- RbCuWTe4 [I-4]: r2SCAN+rVV10 enthalpy of formation -0.3 eV/atom
- orthorhombic Cu3Se2 [Imma]: r2SCAN meta-GGA enthalpy of formation -0.2 eV/atom [lab value: Cu3Se2 (P-421m): formation enthalpy = -94.6 kJ/mol (powder, 298.15 K, EMF)]
- tetragonal Y2PdAu3 [P4mm]: DFT-LDA bulk elastic modulus 128 GPa
- tetragonal SrZr4Tc3Bi [P4/nmm]: r2SCAN meta-GGA E_surf for the lowest-energy termination of the most easily formed face 0.36 J m-2, electron work function for the energetically most favorable surface orientation and termination 2.22 eV
- tetragonal Nb4BS4 [I4/mcm], (110) slab: r2SCAN meta-GGA work function φ 5.7 eV
- cubic La3SnO [Pm-3m]: r2SCAN+rVV10 volume per atom 26 Å^3/atom
- Cu2MgSiTe4 [Pc]: HSE06 hybrid DFT calculated bandgap energy 1.4 eV
- orthorhombic Pd5Au4Sn [Cmmm], (131) slab: DFT (PBEsol) E_surf 1.4 J m-2
- trigonal Tl2Zr4Te5 [P3m1], non-spin-polarized: r2SCAN+rVV10 enthalpy of formation -0.8 eV/atom
- monoclinic ZnSnF4 [C2/c]: r2SCAN meta-GGA ε_elec from r2SCAN 3.25
- CsWO3F [P-1]: r2SCAN meta-GGA volume per atom 19 Å^3/atom
- cubic LiGaO2 [Fd-3m]: r2SCAN meta-GGA density ρ 5.16 g/cm³, E_compound − E_competing phases 40 meV atom⁻¹, E_coh 4.70 eV/atom [lab value: LiGaO2 (orthorhombic, class 2mm, Pna21): density = 4.19 g/cm³]
- tetragonal Pa2N3F [P4_2/mcm]: SCAN enthalpy of formation -2.4 eV/atom
- orthorhombic Zn2BeSe3 [Cmc2_1]: r2SCAN meta-GGA total magnetic moment per atom 0.0 μ_B/atom
- Cs2NdScS4 [P2/c], (011) surface: r2SCAN+rVV10 E_surf 0.5 J m-2
- orthorhombic CaBe2As2 [Pnma]: r2SCAN+rVV10 calculated bandgap energy 0.8 eV